spinel CoCr2O4 was studied in DFT-r2SCAN, where its volume per atom equals 10.3 Å3/atom. Experiment gives CoCr2O4 (Fd-3m) a volume of 10.34 Å³/atom (diffraction).